[DFT-HSE06] V2C (divanadium carbide) (R-3m, no. 166): lowest optical phonon at the zone centre (negative if imaginary) = 230.8 cm⁻¹
[PET-OMAD-S (machine-learned potential)] Al5AsSb4 (R3m, no. 160): lowest optical phonon at the zone centre (negative if imaginary) = 38.49 cm⁻¹
[DFT-r2SCAN] Ba4N2FI (R-3m, no. 166), with the lattice vectors of Ba4N2FBr: lowest optical phonon at the zone centre (negative if imaginary) = 33.29 cm⁻¹
[MACE-MPA-0 (machine-learned potential)] B3N2P (Imm2, no. 44), +1.2% equibiaxial strain in (100): lowest optical phonon at the zone centre (negative if imaginary) = 282.3 cm⁻¹
[PET-OMat-S (machine-learned potential)] MnIrCoGe (F-43m, no. 216), under an applied pressure of 3 GPa: lowest optical phonon at the zone centre (negative if imaginary) = 170.4 cm⁻¹
[DFT-HSE06] BaAu2Sn2 (I4/mmm, no. 139), shear strain of +3% between the [110] and [001] directions: lowest optical phonon at the zone centre (negative if imaginary) = 45.86 cm⁻¹
[DFT-PBEsol] CdSiP2 (I-42d), +2% biaxial strain in the (100) plane: lowest optical phonon at the zone centre (negative if imaginary) = 65.89 cm⁻¹, mean electronic relative permittivity = 11.23, long-wavelength refractive index (mean over directions) = 3.351 [expt.: unstrained CdSiP2 (I-42d): refractive index = 3.16 (at 1067 nm, in the basal plane, quoted index for the OPO signal beam)]
[DFT-r2SCAN] AgZn2InS4 (I-42m, no. 121): lowest optical phonon at the zone centre (negative if imaginary) = 55.61 cm⁻¹
[DFT-HSE06] Ba2Al4Si3Ge (P-4m2, no. 115): lowest optical phonon at the zone centre (negative if imaginary) = 64.97 cm⁻¹
[PET-MAD-S 1.6 (machine-learned potential)] Sc4InN2S (P-6m2): lowest optical phonon at the zone centre (negative if imaginary) = 81.14 cm⁻¹
[DFT-r2SCAN] Ba2SbBr (R-3m, no. 166): lowest optical phonon at the zone centre (negative if imaginary) = 60.77 cm⁻¹, mean lattice thermal conductivity at 300 K = 1.180 W/(m K), lattice thermal conductivity across the c axis at 300 K = 1.399 W/(m K), lattice thermal conductivity along the c axis at 300 K = 0.740 W/(m K), mean lattice thermal conductivity at 300 K with a single isotope of each element = 1.184 W/(m K)
[DFT-HSE06] NiAsSe (Pmn21, no. 31): lowest optical phonon at the zone centre (negative if imaginary) = 111.9 cm⁻¹
[DFT-r2SCAN] In4P3Sb (R3m, no. 160), with the lattice vectors of In4As3Sb: lowest optical phonon at the zone centre (negative if imaginary) = 36.51 cm⁻¹
[SevenNet-0 (machine-learned potential)] Mg2CaBN3 (P63/mmc): lowest optical phonon at the zone centre (negative if imaginary) = 51.32 cm⁻¹
[DFT-PBEsol] Ti2Ni (I4/mmm, no. 139): lowest optical phonon at the zone centre (negative if imaginary) = 179.9 cm⁻¹
[DFT-PBEsol] SrTa2Pt2 (I4/mmm, no. 139): lowest optical phonon at the zone centre (negative if imaginary) = 102.7 cm⁻¹, resistivity from phonons at 300 K (in the basal plane) = 18.48 μΩ cm, resistivity from phonons at 300 K (along c) = 16.62 μΩ cm, electron-phonon coupling constant λ = 0.272, electrons' mean free path at 300 K = 9.778 nm